DFT results

Task: estimate the hybrid DFT (HSE06) result for a neutral Se-on-Te antisite (Se_Te) in monoclinic Ge4Se3Te [Pm, #6] (32-site supercell).
Answer: theoretical maximum bandgap in the neighbourhood of the Fermi energy 1.249 eV and theoretical gap between the highest occupied and lowest unoccupied levels 1.249 eV

Q: What does SCAN+rVV10 give for monoclinic SrSbO2Cl [P21/m, #11]?
A: The theoretical minimum direct band gap is 4.007 eV.

Task: estimate the DFT (LDA) result for rhombohedral Al5P2Sb3 [R3m, #160] (remark: doubtful: the gap is so narrow that the bands may be inverted).
Answer: electron band mass 0.14 m_0

Task: estimate the r2SCAN+rVV10 result for Cr2AlB2 [Cmmm].
Answer: density of states N(E) averaged over approximately E_F ± 0.2 eV 0.511 states/eV per atom

Task: estimate the DFT (PBEsol) result for UCoGa5 [P4/mmm].
Answer: density of states N(E) averaged over approximately E_F ± 0.4 eV 0.916 states/eV per atom

Q: What does hybrid DFT (HSE06) give for As incorporated on the O sublattice (As_O) (5-fold site) in gurimite (V2Ba3O8) (1 in every 16 substituted)?
A: The theoretical maximum bandgap in the neighbourhood of the Fermi energy is 1.552 eV, the theoretical gap between the highest occupied and lowest unoccupied levels is 1.178 eV, the M_tot per cell is 1 μ_B and the largest local magnetic moment (spin contribution) is 0.396 μ_B.
When undoped V2Ba3O8 (R-3m) is measured, the band gap is 3.8 eV (powder, diffuse reflectance).

Task: estimate the hybrid DFT (HSE06) result for triclinic intermetallic Ti4Mo [P-1, #2].
Answer: density of states N(E) averaged over approximately E_F ± 0.4 eV 0.821 states/eV per atom

Task: estimate the hybrid DFT (HSE06) result for a neutral vacancy on the O sublattice (V_O) (site 6 of 6) in monoclinic tin tantalum niobium oxide (SnTaNbO6) [Cm, #8] (27-site supercell).
Answer: theoretical maximum bandgap in the neighbourhood of the Fermi energy 1.725 eV and theoretical gap between the highest occupied and lowest unoccupied levels 1.725 eV

Q: What does vdW-DF give for monoclinic ScNa2SbSe4 [P2/m, #10]?
A: The ΔE_f is -1.23 eV/atom.

Q: What does DFT (r2SCAN) give for the (100) surface of V6Mo [C2/m] (4.4 Å film)?
A: The ⟨d_NN⟩ is 2.286 Å, the geometric slab thickness excluding atomic radii is 3.300 Å and the minimum distance between any two atoms is 2.229 Å.

Q: What does hybrid DFT (HSE06) give for the (101) surface of Ti2VGe2 [P4/mbm] (10.8 Å film)?
A: The work function is 4.10 eV.

Task: estimate the DFT (r2SCAN) result for Hf incorporated on the Nb sublattice (Hf_Nb) in tetragonal perovskite NbKO3 (1 in every 6 substituted).
Answer: M_tot per cell 0.999 μ_B and largest local magnetic moment (spin contribution) 0.077 μ_B

Q: What does DFT (PBEsol) give for the (11-20) surface plane of trigonal hafnium niobium indium carbide (HfNbInC) [P-3m1, #164] (thickness t = 6.4 Å)?
A: The γ_surf is 2.41 J/m².

Task: estimate the DFT (r2SCAN) result for VB3 [C2/m].
Answer: compression modulus 275 GPa

Task: estimate the DFT (PBEsol) result for tetragonal intermetallic Ti2MoFe [P4/mmm, #123].
Answer: theoretical bandgap 0.00 eV

Task: estimate the HISS result for the rhombohedral intermetallic Pt2NiAg(11-20) surface [R-3m, #166] (thickness t = 6.8 Å) (remark: doubtful: the run may have ended in a false, metastable or unconverged electronic or spin state).
Answer: net magnetization 0.38 μB/atom

Task: estimate the rev-vdW-DF2 result for a 2D slab of orthorhombic Ge2SeTe [Pmc21, #26] (1 ML).
Answer: energy of cleavage 0.44 J/m²

Q: What does DFT (r2SCAN) give for Ru incorporated on the In sublattice (Ru_In) in h-InYO3 (1 in every 6 substituted) (remark: doubtful: differences from other cells or methods may come from unequal k-meshes, smearings or other settings)?
A: The largest local magnetic moment (spin contribution) is 1.967 μ_B.

Task: estimate the HSE06+D3(BJ) result for Cl incorporated on the Se sublattice (Cl_Se) in a sheet of Pd2Te2SeS (1 in every 4 substituted).
Answer: density of states N(E) averaged over approximately E_F ± 0.4 eV 0.297 states/eV per atom

Q: What does DFT (r2SCAN) give for a neutral Au vacancy in Au2Ag3 [C2/m] (30-atom cell, Ag-rich)?
A: The E_form is 0.74 eV.

Q: What does PET-OMat-S (machine-learned potential) give for Bi incorporated on the Se sublattice (Bi_Se) (site 3 of 6) in triclinic Ga3In5Te2Se6 [P1, #1] (1 in every 12 substituted) (remark: doubtful: it includes the strain energy of another functional's geometry)?
A: The energy of substitution is 1.83 eV.

Task: estimate the DFT (PBEsol) result for orthorhombic strontium iridium oxide (Sr2IrO3) [Immm, #71].
Answer: ΔE_f -2.06 eV/atom

Q: What does SevenNet-l3i5 (machine-learned potential) give for orthorhombic nickel aluminum germanide (Ni2AlGe3) [C2221, #20]?
A: The compression modulus is 121 GPa.

Q: What does hybrid DFT (HSE06) give for a neutral Na-on-Hg antisite (Na_Hg) in tetragonal cesium sodium mercury telluride (CsNaHgTe2) [I-4m2, #119] (45-site supercell)?
A: The theoretical maximum bandgap in the neighbourhood of the Fermi energy is 1.217 eV and the theoretical gap between the highest occupied and lowest unoccupied levels is 0.000 eV.